crystal & space group & system & functional & remark & result & experiment \\
\hline
BiGa$_2$InO$_6$ & P$\bar{3}$m1, No. 164 & - & SevenNet-l3i5 (machine-learned potential) & - & elastic constant C44 83.15 GPa; Poisson's ratio (Hill average) 0.340; longitudinal speed of sound in a polycrystal 5.657 km/s; transverse speed of sound in a polycrystal 2.789 km/s; elastic Debye temperature 397.5 K & - \\
InAl2P2As & P3m1 & - & LDA & without LO-TO splitting & top optical phonon 425 cm-1 & - \\
Ce & Fm$\bar{3}$m, No. 225 & starting from cubic close packing & PBEsol & - & volume 24 Å³/atom & Ce (P63/mmc): volume = 34.38 Å³/atom (diffraction) \\
MnSe & R-3m & - & PBE & - & density 5.655 g/cm³; mean distance to the nearest neighbour 2.699 Å; lattice constant a 3.823 Å; lattice constant c 9.322 Å; mean distance from the Se site to its 6 nearest neighbours 2.699 Å & MnSe (cubic, Fm-3m): density = 5.45 g/cm³ (298 K) \\
Al5BN6 & P3m1 & - & PBE0@PBE & - & calculated band gap 6.2 eV & - \\
Cu$_2$GaInO$_4$ & P2/m, No. 10 & - & HSE06+D3(BJ) & - & calculated band gap 2.0 eV & - \\
fluorite-type CoSi2 & Fm-3m & - & GFN1-xTB (tight binding) & - & lowest optical phonon at the zone centre (negative if imaginary) 308.2 cm⁻¹ & - \\
B$_2$GeO$_6$Pb & R$\bar{3}$, No. 148 & - & PBEsol & - & density 5.986 g/cm³; mean distance to the nearest neighbour 1.549 Å; lattice constant a 4.804 Å; lattice constant c 16.55 Å; mean distance from the Ge site to its 6 nearest neighbours 1.896 Å & - \\
F$_6$PtZn & R$\bar{3}$, No. 148 & +0.5% [11$\bar{2}$0] uniaxial strain & HSE06@PBE & - & calculated smallest direct gap 4.326 eV & - \\
GeHf$_2$SiTe$_2$ & P$\bar{4}$m2, No. 115 & +3% (001) biaxial strain, out-of-plane dimension fixed & PBE & doubtful & density of states within about 0.2 eV of the Fermi level 0.098 states/eV per atom & - \\
BaCaF2Cl2 & R-3m & at 2 GPa & PBE & - & volume 23 Å³/atom & - \\
CrMg$_2$Mn$_2$O$_8$ & Pmn2$_1$, No. 31 & - & r2SCAN & - & calculated gap between filled and empty bands at the mesh's k-points, which can be wider than the band gap (0 if under 0.1 eV) 0.88 eV & - \\